Computed values

Formula	Symmetry	Case	Method	Remark	Result	observed
TiAs	P63/mmc	Hf substituting for Ti, 1 in 16	DFT-PBE	-	substitution energy -0.07 eV	-
orthorhombic AgInBi	No. 44	(010) face, 8.4 Å slab	DFT (r2SCAN)	-	mean density of states in a window of roughly ±0.2 eV centred on EF 0.521 states/eV per atom	-
alpha-MoB	-	(110) face, 4.4 Å slab	DFT-PBE	-	average nearest-neighbor distance 2.027 angstrom; film thickness t from the outermost nuclear positions 2.700 angstrom; minimum interatomic distance 1.771 angstrom	-
hexagonal YSc	No. 187	(112̄0) face, 3.4 Å slab	DFT-PBE	doubtful: it includes the strain energy of another functional's geometry	surface energy per unit area 1.26 J/m2	-
orthorhombic Ta₃CN₂	No. 38	(010) face, 13.8 Å slab	DFT (LDA)	-	mean density of states in a window of roughly ±0.2 eV centred on EF 0.376 states/eV per atom	-
rutile MnF2	P42/mnm	Ga substituting for Mn, 1 in 8	DFT (r2SCAN)	-	cell parameter a 4.880 angstrom; unit-cell parameter c 3.295 angstrom; average distance from the dopant site to its 6 nearest neighbors 2.137 angstrom; ΔV_atom/V_atom 0.582 %	-
trigonal TiS₂	No. 164	sheet, 1L nanosheet	DFT (LDA)	-	electron work function 5.98 eV	-
GaAlAsSb	P3m1	(11-20) surface, 6.3 Å film	WC	-	ionization energy 4.95 eV	-
orthorhombic W₂MoS₃O₆	No. 65	-	PET-OMAD-S (machine-learned potential)	-	elastic Debye temperature θD 485.2 K	-
SnSi5C6	P3m1	neutral Si vacancy (site 5 of 5), 36-atom cell, from the pure elements	MACE-MPA-0 (machine-learned potential)	-	ΔEf 5.83 eV	-
K3CoF6	Fm-3m	-	MS2	-	net spin moment 0.00 μB/atom	-
C14 ScFe₂	No. 194	manganese dopant on an iron site (site 1 of 2), 12.5% Mn substitution	WC	-	mean density of states in a window of roughly ±0.4 eV centred on EF 0.912 states/eV per atom; spin polarisation near the Fermi level 5.74 %; total spin magnetic moment of the cell 9.052 μB; maximum local spin moment 1.411 μB	-
rocksalt LaN	No. 225	-	DFT-PBE	-	cell volume per atom 18.7 A^3/atom	volume 18.30 Å³/atom (diffraction)
RuZnB4	Pmm2	neutral H interstitial, 24-atom cell	DFT-PBE	-	largest displacement of a host atom 0.094 angstrom	-
YNbSi4	Amm2	neutral Y vacancy, 30-atom cell	DFT-PBEsol	-	mean density of states in a window of roughly ±0.4 eV centred on EF 0.321 states/eV per atom	-
rhombohedral Li₅TlIn	No. 160	(112̄0) face, 11.4 Å slab	DFT (r2SCAN)	doubtful	mean density of states in a window of roughly ±0.2 eV centred on EF 0.370 states/eV per atom	-